formula; symmetry; measured; method; remark; highest-frequency Γ mode without LO–TO splitting [cm^-1]
Ba2Ca2P2O; I4/mmm; -; r²SCAN+rVV10; without LO-TO splitting; 371
La2Pt2O7; Fd-3m; -; DFT (r2SCAN); without LO-TO splitting; 613
BaLaAlSe4; P21/m; -; r²SCAN+rVV10; "has imaginary modes; without LO-TO splitting"; 401
Cs7Au5O2; Immm; -; DFT (r2SCAN); without LO-TO splitting; 562
Sr4PbI4; C2/m; -; r²SCAN+rVV10; without LO-TO splitting; 139
Ti2Pd2GaBi; I-42d; -; DFT (r2SCAN); without LO-TO splitting; 259
Ba3In2As4; C2/c; -; r²SCAN+rVV10; without LO-TO splitting; 212
Na2PdF4; P2_1/c; -; DFT (r2SCAN); without LO-TO splitting; 546
Sr2Ir(OH)8; P2_1/c; -; DFT (r2SCAN); without LO-TO splitting; 3761
NaTlCeCl6; P-31c; -; r²SCAN+rVV10; "has imaginary modes; without LO-TO splitting"; 297
yttrium sulfide; Pnma; -; DFT (r2SCAN); without LO-TO splitting; 342
GaMo4Te4Se4; F-43m; -; DFT (r2SCAN); "has imaginary modes; without LO-TO splitting"; 328
BaAu2SiTe4; I222; -; r²SCAN+rVV10; without LO-TO splitting; 353
MnRh2S4; Fd-3m; -; DFT (r2SCAN); without LO-TO splitting; 375
AlTeS3; P21/c; -; r²SCAN+rVV10; without LO-TO splitting; 505
RbCuO2; Cmcm; -; DFT (r2SCAN); without LO-TO splitting; 683
indium(III) selenide; Imm2; In2Se3 (3-layer polytype, R3m): highest zone-centre phonon 250 cm⁻¹ (295 K, micro-Raman); r²SCAN+rVV10; without LO-TO splitting; 234
CoMnO3; R-3; -; r²SCAN+U; without LO-TO splitting; 666
Rb2SnSbH; P2_1/m; -; r²SCAN+rVV10; without LO-TO splitting; 1436
Pu(SO4)(TeO3); P21/c; -; r²SCAN+rVV10; without LO-TO splitting; 1205
Sr5Zr3F22; P2_12_12; -; DFT (r2SCAN); without LO-TO splitting; 553
potassium tetrafluoromanganate(II); I4/mmm; -; r²SCAN+U; without LO-TO splitting; 436
Pb2BiAuTe2S3; Pmmn; -; r²SCAN+rVV10; without LO-TO splitting; 276
ordered BaTe0.5Se0.5; R-3m; -; r²SCAN+rVV10; without LO-TO splitting; 122